DFT results

| Formula | Space group | System | Functional | Mean atomic volume [Å^3/atom] | observed |
|---|---|---|---|---|---|
| B27 TiSi | - | - | PBEsol | 14 | - |
| hexagonal ZnKP | P63/mmc | +1% biaxial strain in the (0001) plane | revPBE | 26 | unstrained ZnKP (P63/mmc): volume = 24.48 Å³/atom (diffraction) |
| chalcopyrite SnCdSb2 | - | - | PBEsol | 34 | - |
| GaAlAsSb | R3m | -0.8% biaxial strain in the (0001) plane | PBE | 26 | - |
| cubic RuGe | F-43m | - | LAK | 22 | - |
| Ba2Hf2P3Cl3 | P-6m2 | -4.5% biaxial strain in the (0001) plane | PBEsol | 22 | - |
| trigonal ordered MgS0.5Se0.5 | P3m1 | - | PET-MAD-S 1.6 (machine-learned potential) | 24 | - |
| monoclinic Ti6ZrN7 | C2/m | -0.75% biaxial strain in the (001) plane | PBEsol | 10 | - |
| tetragonal TaAlSr2O6 | P4/mmm | +1.5% biaxial strain in the (110) plane | PBEsol | 12 | - |
| PrMn4Al8 | I4/mmm | - | PBE | 16 | - |
| cubic Cu | Fm-3m | - | r2SCAN | 11 | volume = 11.81 Å³/atom (diffraction) |
| rock-salt InN | Fm-3m | +1.5% uniaxial strain along [001] | GFN1-xTB (tight binding) | 15 | unstrained InN (P63mc): volume = 15.39 Å³/atom (diffraction) |
| ZrPtSi | Pnma | +1.5% biaxial strain in the (001) plane | PBEsol | 16 | unstrained ZrPtSi (Pnma): volume = 16.17 Å³/atom (295 K, diffraction) |
| alpha′-InAg3 | Pm-3m | - | r2SCAN | 18 | volume = 17.79 Å³/atom (diffraction) |
| trigonal Hg3STe2 | P3m1 | +0.75% uniaxial strain along [0001] | PET-OMAD-S (machine-learned potential) | 32 | - |
| beta-Sn3N4 | P63/m | - | rSCAN | 17 | - |
| hcp Y | P63/mmc | - | r2SCAN | 34 | volume = 33.18 Å³/atom (diffraction) |
| wurtzite GaN | P63mc | at 9 GPa | LDA | 11 | GaN (P63mc) at ambient pressure: volume = 11.52 Å³/atom (diffraction) |
| In3GaSe3S | P3m1 | -1% biaxial strain in the (0001) plane | PET-OMAD-S+D3(BJ) (machine-learned potential) | 25 | - |
| rhombohedral TiVCN | R3m | - | r2SCAN | 9 | - |
| monoclinic ordered MgSn0.5Si0.5N2 | C2 | at 12 GPa | r2SCAN | 11 | - |
| CsLaNb2O7 | P4/mmm | - | SevenNet-l3i5 (machine-learned potential) | 16 | volume = 15.49 Å³/atom (296 K, diffraction) |
| Sr2HfSnO6 | P4/mmm | at 2.5 GPa | MACE-MPA-0 (machine-learned potential) | 14 | - |
| tetragonal ordered Mg0.4Zn0.6O | I-4m2 | - | PBE+D3(BJ) | 12 | - |